Simulation summary

K2PtBr4 (P4/mmm) (+2% biaxial strain in (001), no Poisson relaxation) was studied in DFT-PBEsol (remark: doubtful), where its direction-averaged hole mass m_h (harmonic mean) equals 3.656 mₑ.

BaPb3Se4 (Pm-3m) was studied in PET-OMAD-S (machine-learned potential), where its volume per atom equals 30.3 Å3/atom.

WTiN (R3m) was studied in DFT-PBE, where its formation energy from the elements equals -0.69 eV/atom.

Within DFT (LDA), bcc Ba is found to have a volume per atom of 53.8 Å3/atom. As measured, Ba (Im-3m) has a volume of 63.44 Å³/atom (300 K, diffraction).

Within rev-vdW-DF2, Sr2ZnN2 (I4/mmm) is found to have an electron band mass of 0.32 mₑ.

zircon-type LuVO4 was studied in DFT-r2SCAN (remark: doubtful: it includes the strain energy of another functional's geometry), where its formation energy from the elements equals -3.25 eV/atom.

zinc-blende InP (F-43m) (at 8 GPa) was studied in SCAN, where its electron band mass equals 0.10 mₑ. In experiments on InP (F-43m) at ambient pressure, the electron mass is 0.077 m_e (at Γ).

GaScInN3 (I4mm) was studied in DFT-r2SCAN (remark: doubtful), where its electron band mass equals 0.38 mₑ.

Within DFT (LDA), antifluorite Li2Se is found to have a volume per atom of 16.7 Å3/atom. As measured, it has a volume of 18.05 Å³/atom (diffraction).

Ti2Cd (I4/mmm) (+1.6% biaxial strain in the (001) plane) was studied in DFT-PBEsol, where its resistivity ρ at 300 K equals 42.6 micro-ohm cm.

face-centered cubic Al (+1.6% biaxial strain parallel to (111)) was studied in SevenNet-l3i5 (machine-learned potential), where its volume per atom equals 16.7 Å3/atom. Experiment gives unstrained Al (Fm-3m) a volume of 16.41 Å³/atom (diffraction).

HfMoCP (P3m1) was studied in PW91, where its formation energy from the elements equals -0.51 eV/atom.

Within DFT-PBEsol, ScGaAlN3 (I4mm) (+3% shear deformation between [110] and [001]) (remark: doubtful) is found to have an electron band mass of 0.24 mₑ.

AlB2-type ScB2 (P6/mmm) (+0.75% shear deformation between [11-20] and [1-100]) was studied in DFT-PBEsol, where its average distance from each atom to its closest neighbor equals 2.034 Å, its distance from scandium to the closest atom in its first coordination shell equals 2.504 Å and its maximum first-shell Sc–neighbour separation r_max equals 2.512 Å.

Within DFT-PBEsol, AlBN2 (R3m) (-1.5% biaxial strain parallel to (0001)) is found to have a G_H of 151.9 GPa, a modulus of elasticity (Hill average) of 386.1 GPa, a C11 of 511.6 GPa, a C12 of 185.2 GPa and a C13 of 106.1 GPa.

Within DFT-r2SCAN, β-LiAl is found to have a bulk modulus of 50 GPa.